DFT results

Q: What does r2SCAN+rVV10 give for the (11-20) surface of TiMoN2 (space group P-6m2) (7.2 Å film)?
A: The E_vac − EF is 4.21 eV.

Q: What does GGA-PBEsol give for the (100) surface of Ti2SiGe3 (space group C2) (6.5 Å film)?
A: The E_vac − EF is 4.33 eV.

Q: What does PBE+D3 give for the (111) surface plane of copper (16.8 Å slab)?
A: The E_vac − EF is 4.76 eV.
In experiments on it, the work function is 4.9 eV (fcc, (111) face, STM local work function spectroscopy).

Q: What does r²SCAN give for the (110) surface of CoNiSi4 (space group I41/amd) (7.6 Å film)?
A: The E_vac − EF is 5.08 eV.

Task: estimate the optB88-vdW result for the (100) surface plane of FeB-type hafnium monosilicide (space group Pnma) (6.9 Å slab).
Answer: E_vac − EF 3.12 eV

Task: estimate the GGA-PBEsol result for the (10-10) surface plane of rhombohedral PtNi (space group R-3m) (4.6 Å slab).
Answer: E_vac − EF 5.36 eV

Q: What does GGA-PBEsol give for the (100) surface plane of tetragonal NiCoHfSi2 (space group I-4m2) (7.4 Å slab)?
A: The E_vac − EF is 4.50 eV.

Q: What does r²SCAN give for the (001) surface of GaAl2 (space group Immm) (17.4 Å film)?
A: The E_vac − EF is 4.25 eV.

Q: What does r²SCAN give for the (100) surface plane of monoclinic molybdenum diarsenide (space group C2/m) (7.9 Å slab)?
A: The E_vac − EF is 4.61 eV.

Q: What does optB88-vdW give for the (10-11) surface plane of hcp rhodium metal (6.2 Å slab)?
A: The E_vac − EF is 5.04 eV.
In experiments on Rh (Fm-3m), the work function is 4.98 eV (thermionic emission).

Task: estimate the GGA-PBEsol result for the (010) surface of Ni2PAs (space group C2/m) (7.0 Å film).
Answer: E_vac − EF 4.91 eV

Task: estimate the RPBE result for the (010) surface plane of orthorhombic zirconium diphosphide (space group Pnma) (7.0 Å slab).
Answer: E_vac − EF 4.16 eV

Q: What does r²SCAN give for the (010) surface plane of monoclinic PtIrSi2 (space group P21/m) (7.2 Å slab)?
A: The E_vac − EF is 4.92 eV.

Q: What does LDA give for the (001) surface of marcasite FeS2 (space group Pnnm) (8.5 Å film) (remark: doubtful)?
A: The E_vac − EF is 5.29 eV.

Task: estimate the GGA-PBEsol result for a (11-20)-cut slab of barium disilicide (approximately 10 Å thick, with Sc on the outermost Ba sites).
Answer: E_vac − EF 4.68 eV

Q: What does GGA-PBE give for the (001) surface of PdSi (space group P4/nmm) (20.1 Å film)?
A: The E_vac − EF is 4.04 eV.